{"compound": "Cd5SSe3Te", "space_group": "R3m", "method": "HSE06", "theoretical band gap [eV]": 0.83}
{"compound": "Pd5InP", "space_group": "P4/mmm", "method": "AM05", "theoretical band gap [eV]": 0.00}
{"compound": "orthorhombic NaAlH4", "space_group": "Cmcm", "method": "PBEsol", "theoretical band gap [eV]": 4.50}
{"compound": "3R-AgGaO2", "system": "external pressure of 5 GPa", "method": "M06-SX", "theoretical band gap [eV]": 2.54, "experiment": "AgGaO2 (α, delafossite, R-3m) at ambient pressure: band gap = 2.38 eV"}
{"compound": "zincblende CuI", "method": "GFN1-xTB (tight binding)", "theoretical band gap [eV]": 2.68, "experiment": "band gap = 2.95 eV (sphalerite, 298 K, direct)"}
{"compound": "rhombohedral RbSnP", "space_group": "R3m", "method": "LDA", "theoretical band gap [eV]": 0.53}
{"compound": "pyrite-type MgO2", "system": "+3% uniaxial strain parallel to [001]", "method": "HSE06", "theoretical band gap [eV]": 6.42, "experiment": "MgO2 (Pa-3): optical gap = 4.41 eV (nanostructure, UV-Vis absorption)"}
{"compound": "Y2CuIn", "space_group": "Fm-3m", "method": "PBEsol", "theoretical band gap [eV]": 0.00}